{"compound": "Au₂GaPb₂", "space_group": "#36", "system": "-2.25% uniaxial strain along [100]", "method": "HISS", "theoretical VBM–CBM gap [eV]": 0.00}
{"compound": "V₂Mn₃CoGa₂", "space_group": "#160", "method": "DFT (PBEsol)", "heat of formation [eV per atom]": -0.30}
{"compound": "Hf₆WSi", "space_group": "#200", "method": "DFT (r2SCAN)", "lattice parameter along the a axis [angstrom]": 5.415, "density [g cm⁻³]": 13.42, "mean nearest-neighbour (NN) spacing [angstrom]": 2.774}
{"compound": "Cs₂PbF₂Cl₄", "space_group": "#139", "method": "hybrid DFT (HSE06)", "theoretical smallest direct gap [eV]": 3.332}
{"compound": "Ba₂SnTe₃", "space_group": "#164", "method": "mBEEF", "heat of formation [eV per atom]": -1.40}
{"compound": "BeP₂", "space_group": "#14", "system": "at 10 GPa", "method": "hybrid DFT (HSE06)", "d_max from Be to its first coordination shell [angstrom]": 2.139, "volume change [%]": -9.015}
{"compound": "IrF₄", "space_group": "#43", "system": "+1% biaxial strain in the (100) plane", "method": "hybrid DFT (HSE06)", "theoretical VBM–CBM gap [eV]": 1.77}
{"compound": "CaRuPtSi₂", "space_group": "#119", "method": "PBEsol+DMFT", "max. long-lived d moment (PM state) [μB]": 0.000, "largest instantaneous d-shell moment m_inst [μB]": 1.391, "quasiparticle mass renormalization": 1.047}
{"compound": "AlAsS₂", "space_group": "#13", "method": "PET-OMAD-S (machine-learned potential)", "remark": "without LO-TO splitting", "highest phonon wavenumber at q = 0 (without LO–TO splitting) [cm⁻¹]": 424}
{"compound": "ordered WSe₁.₂₅S₀.₇₅", "space_group": "#8", "system": "+1.5% uniaxial strain along [010]", "method": "r2SCAN+D3(BJ)", "V/N [Å³ per atom]": 19.8}
{"compound": "Ta₁₀Nb₃", "space_group": "#2", "system": "at 3 GPa", "method": "DFT (PBEsol)", "V/N [Å³ per atom]": 17.4}
{"compound": "Ni₂CuSn", "space_group": "#225", "method": "DFT (r2SCAN)", "V/N [Å³ per atom]": 13.0, "measured": "volume 13.05 Å³/atom (diffraction)"}
{"compound": "AgHf₂N₃", "space_group": "#164", "system": "on the lattice of NaHf2N3", "method": "DFT (PBEsol)", "mean nearest-neighbour (NN) spacing [angstrom]": 2.212, "Ag-site bond length averaged over the 6 nearest neighbours [angstrom]": 2.595}
{"compound": "TiRuCoCu", "space_group": "#47", "method": "MS2", "DOS near E_F (about ±0.2 eV) [states/eV per atom]": 0.518, "Fermi-surface average of v_F [10⁵ m/s]": 4.248, "degree of spin polarisation around E_F [%]": -36.36, "maximum site-projected spin moment [μB]": 1.389}
{"compound": "Pd₂BiTe", "space_group": "#187", "method": "OFR2", "DOS near E_F (about ±0.2 eV) [states/eV per atom]": 0.515, "Fermi-surface average of v_F [10⁵ m/s]": 5.871}
{"compound": "ordered Hf₀.₇₅Zr₀.₂₅S₁.₇₅Se₀.₂₅", "space_group": "#156", "method": "rev-vdW-DF2", "theoretical VBM–CBM gap [eV]": 0.36}
{"compound": "Sr₂LuInTe₄", "space_group": "#10", "system": "at 1 GPa", "method": "optB88-vdW", "theoretical VBM–CBM gap [eV]": 0.00}
{"compound": "Y₃Sc₃Al₂N₈", "space_group": "#160", "method": "DFT (PBEsol)", "V/N [Å³ per atom]": 11.6}
{"compound": "LuCoGaO₄", "space_group": "#8", "system": "at 12 GPa", "method": "r2SCAN+rVV10", "conduction-band effective mass [mₑ]": 0.42}
{"compound": "TiTaCo₂Al₄", "space_group": "#25", "system": "+1.5% biaxial strain in the (010) plane", "method": "DFT (r2SCAN)", "theoretical VBM–CBM gap [eV]": 0.00}
{"compound": "ordered Ga₀.₆Al₀.₄P₀.₈As₀.₂", "space_group": "#160", "system": "+1% biaxial strain in the (0001) plane", "method": "hybrid DFT (HSE06)", "theoretical VBM–CBM gap [eV]": 2.02}
{"compound": "MnAl₆Sn₂", "space_group": "#189", "method": "DFT (LDA)", "theoretical VBM–CBM gap [eV]": 0.00}
{"compound": "Sr₂FeAsO₆", "space_group": "#87", "system": "no spin", "method": "DFT (r2SCAN)", "remark": "doubtful: it includes the strain energy of another functional's geometry", "total energy with respect to the ferromagnetically initialised solution [meV per Fe atom]": 2379}
{"compound": "TaReTe4", "space_group": "Amm2", "method": "r2SCAN+rVV10", "DOS near E_F (about ±0.4 eV) [states/eV per atom]": 0.628, "energy per atom referenced to the Pmmn atomic arrangement [meV per atom]": 122.5}